| Compound | Case | Theory | Result | experimental value |
|---|---|---|---|---|
| zincblende GaAs | - | GFN1-xTB (tight binding) | V/N 24.1 Å³ per atom | volume = 22.59 Å³/atom (diffraction) |
| ordered Sn₀.₅Ge₀.₅Se | atomically thin sheet, biaxial strain ε∥ = +1% | PET-OMAD-S (machine-learned potential) | strain energy 1.562 meV atom⁻¹; mean in-plane stress (σxx + σyy)/2 (negative in compression) 0.562 N/m | - |